{"compound": "TbN", "space_group": "Fm-3m", "method": "DFT (r2SCAN)", "remark": "4f levels left out", "gap slope with pressure [meV/GPa]": -12.5, "calculated gap slope with log volume [eV]": 2.15, "calculated least direct gap slope with log volume [eV]": 3.10, "hydrostatic bulk modulus [GPa]": 171, "observed": "bulk modulus 176 GPa (high-pressure X-ray powder diffraction to 43 GPa)"}
{"compound": "orthorhombic Sn5Cu6Yb3", "space_group": "Immm", "method": "DFT (r2SCAN)", "interband ε2 (3 eV)": 13, "interband ε2 (5 eV)": 7.3}
{"compound": "tetragonal IrDySi3", "space_group": "I4mm", "method": "DFT (r2SCAN)", "remark": "metallic, and in good metals electrons carry most of the heat", "bulk over shear modulus": 2.14, "longitudinal sound speed [km/s]": 5.15, "transverse sound speed [km/s]": 2.76, "mean sound speed [km/s]": 3.08, "Debye temperature [K]": 357, "minimum lattice thermal conductivity [W/(m K)]": 0.90}
{"compound": "monoclinic IrCo2", "space_group": "Cm", "method": "DFT (r2SCAN)", "volume [Å³ per atom]": 12.2}
{"compound": "orthorhombic MnCaSrSe3", "space_group": "Cmcm", "method": "r²SCAN+rVV10", "formation energy [eV per atom]": -1.83}
{"compound": "tetragonal InPt6Ta", "space_group": "P4/mmm", "method": "DFT (r2SCAN)", "colour CIELAB (L*)": 82, "colour CIELAB (a*)": 1, "colour CIELAB (b*)": -4, "colour CIELAB (C*)": 4}
{"compound": "cubic Ca4Ag3CsF12", "space_group": "Im-3", "method": "DFT (r2SCAN)", "energy above hull [meV/atom]": 66, "cohesive energy [eV/atom]": 4.54, "density [g/cm³]": 4.37}
{"compound": "tetragonal RuCoScSi2", "space_group": "I-4m2", "system": "Ru-99 Moessbauer spectrometry", "method": "DFT (r2SCAN)", "isomer shift against Ru metal (Ru) [mm/s]": -0.17, "quadrupole coupling (Ru) [mm/s]": 0.22, "field gradient Vzz (Ru) [×10²¹ V/m²]": 2.90, "field gradient's asymmetry (Ru)": 0.00}